r²SCAN predicts that Sr2PbF6 (space group Immm) has a non-SOC r2SCAN band gap of 5.43 eV.
r²SCAN gives Cu5Al (space group Cmmm, #65) a K0 of 155 GPa.
r²SCAN predicts that Y2Mg3Cu9 (space group C222, #21) has an Y 4d projected DOS at the Fermi level (states/eV per Y atom) of 1.08 and a Cu 3d projected DOS at the Fermi level (states/eV per Cu atom) of 0.083.
r2SCAN+U predicts that Mn7V(PO4)12 (space group P1) has a ΔEf of -2.12 eV per atom.
r²SCAN predicts that K2Ga2As2O (space group C2/m, #12) has a valence-band separation Ev1 − Ev2 of 0.01 eV.
r²SCAN gives PdClF2 (space group P1, #1) a hole effective mass at 3° from [101] of 0.65 m_e and a hole effective mass at 3° from [110] of 0.85 m_e.
r²SCAN gives ErCu(TeO3)2Br (space group P21/c) a single-crystal elastic constant C46 of -6.6 GPa.
r²SCAN gives Tl3BiPa2O9 (space group P-3m1) an electron mass m* in the basal (ab) plane of 4.7 m_e and an electron effective mass along the c axis of 32 m_e.
r2SCAN+rVV10 gives Cs2PbCl4 (space group I4/mmm, #139) a shortest Pb–Cl distance of 2.80 Å and a shortest Cs–Cl distance of 3.36 Å.
r2SCAN+rVV10 shifted to the HSE06 gap predicts that CsCu2Br3 (space group Cmcm) has a threshold energy for direct absorption of 1 per micrometer of 3.48 eV, a theoretical absorption onset energy minus bandgap of 0.39 eV, a threshold energy for direct absorption of 10 per micrometer of 5.34 eV, an α_dir(589 nm) of 0.00 per μm and a theoretical maximum power conversion efficiency of a 0.5 μm thick solar cell from direct absorption of 1.8 %.
r²SCAN gives Sc2Co3Si (space group R-3m, #166) a reflectivity at 450 nm of 50 %, a reflectivity at 550 nm of 54 %, a reflectivity at 633 nm of 60 % and a reflectivity at 650 nm of 61 %.
Measurements on InTe (tetragonal TlSe-type, I4/mcm) find a band gap of 0.4 eV (77 K, scanning tunnelling spectroscopy). HSE06 predicts that InTe (space group C2/m, #12) has a theoretical bandgap energy of 0.65 eV.
r²SCAN gives PdPt2Te4 (space group C2/m, #12) a mean Pd Bader volume of 18.3 Å^3, a mean Pt Bader volume of 20.8 Å^3 and a mean Te Bader volume of 27.3 Å^3.
r2SCAN+rVV10 predicts that Bi2SnSe4 (space group R-3m) has a Pugh ratio (K/G) of 1.65, a longitudinal wave speed cL of 3.08 km s⁻¹, a transverse wave speed cT of 1.78 km s⁻¹, an average sound velocity of 1.98 km s⁻¹, a Debye temperature TD of 193 K and a minimum lattice thermal conductivity of 0.40 W m⁻¹ K⁻¹.
r²SCAN predicts that Sc2AlN (space group P6_3/mmc, #194) has a reflectivity at 450 nm of 46 %, a reflectivity at 550 nm of 44 %, a reflectivity at 633 nm of 42 % and a reflectivity at 650 nm of 43 %.
r²SCAN predicts that NiRhCuGe (space group F-43m, #216) has a cell volume per atom of 12.3 Å^3/atom.
r²SCAN gives LiBaIrF6 (space group P312, #149) a theoretical bandgap energy of 3.06 eV.
r2SCAN shifted to the HSE06 gap gives LaHoS3 (space group P2_1/m, #11) (remark: 4f levels left out) a theoretical absorption onset energy minus bandgap of 0.93 eV, a threshold energy for direct absorption of 10 per micrometer of 3.42 eV, an α_dir(589 nm) of 0.26 per μm and a theoretical maximum power conversion efficiency of a 0.5 μm thick solar cell from direct absorption of 9.9 %.
r²SCAN predicts that ZrFe5P3 (space group Pnma, #62) has a ΔEf of -0.59 eV per atom.
r²SCAN gives Ag12Au3In (space group P4/mmm) a ΔEf of -0.05 eV per atom.
r2SCAN+rVV10 predicts that SrCaLa2S4 (space group P2/m) has a volume-normalized absorption cross section of a small nanosphere in water (400–700 nm) of 12 μm²/μm³ and a volume-normalized absorption cross section of a small nanosphere in water (700–1350 nm) of 33 μm²/μm³.
r²SCAN gives IrAu5Zn6 (space group C2/m, #12) a ⟨q_Bader⟩(Ir) of -0.81 e, a ⟨q_Bader⟩(Au) of -0.56 e and a ⟨q_Bader⟩(Zn) of 0.60 e.
r²SCAN gives K2LiPO4 (space group C2/m, #12) a Pugh ratio (K/G) of 1.89, a longitudinal wave speed cL of 5.58 km s⁻¹, a transverse wave speed cT of 3.11 km s⁻¹, an average sound velocity of 3.46 km s⁻¹, a Debye temperature TD of 431 K and a minimum lattice thermal conductivity of 1.1 W m⁻¹ K⁻¹.
r²SCAN gives SrWN3 (space group P1, #1) a valence-band separation Ev1 − Ev2 of 0.52 eV.
r2SCAN+U predicts that ZnNi4O8 (space group R-3m, #166) has a single-crystal elastic constant C11 of 319 GPa, a single-crystal elastic constant C12 of 95.2 GPa, a single-crystal elastic constant C13 of 58.9 GPa, a single-crystal elastic constant C33 of 155 GPa, a single-crystal elastic constant C44 of 33.9 GPa and a single-crystal elastic constant C14 of -2.7 GPa.
r²SCAN predicts that La2EuS4 (space group I-42d) has an energy separation to the next valence band of the same spin of 0.00 eV and a separation of the valence-band edges of the two spin channels of 2.13 eV.
r²SCAN gives Sr2MgPt2 (space group Immm, #71) a real permittivity ε′ at 633 nm of -2.9 and an optical dielectric constant (imaginary part, 633 nm) of 9.8.
r2SCAN+rVV10 shifted to the HSE06 gap predicts that C20H12N2O2 (space group P-1, #2) has a n(589 nm) at 27° from the a axis of 1.63, a refractive index (589 nm, 19° from c) of 2.64 and a refractive index n for 589 nm light polarised nearly perpendicular to (010) of 3.33.
r²SCAN gives MgAuIn (space group P-62m, #189) an Au 5d projected DOS at the Fermi level (states/eV per Au atom) of 0.058, an In 5s projected DOS at the Fermi level (states/eV per In atom) of 0.074 and an In 5p projected DOS at the Fermi level (states/eV per In atom) of 0.45.
r²SCAN predicts that CsTl(NO3)2 (space group C2/c, #15) has an occupation n_5p per Cs atom of 6.0, a Cs 5p-band center vs. VBM (occupied states) of -6.00 eV, an occupation n_6s per Tl atom of 1.9, a Tl 6s-band center vs. VBM (occupied states) of -2.30 eV, an occupation n_6p per Tl atom of 0.5 and a Tl 6p-band center vs. VBM (occupied states) of -4.30 eV.
r2SCAN+rVV10 gives CrSn3Se6 (space group R3, #146) an occupation n_3d per Cr atom of 4.8, a centre of gravity of the occupied Cr 3d states with respect to the Fermi energy of -2.51 eV, an occupation n_5s per Sn atom of 1.6, a centre of gravity of the occupied Sn 5s states with respect to the Fermi energy of -6.63 eV, an occupation n_5p per Sn atom of 1.9 and an occupation n_4p per Se atom of 4.5.
r2SCAN+U predicts that LiLa4CoO8 (space group Cmmm, #65) has a K0 of 145 GPa.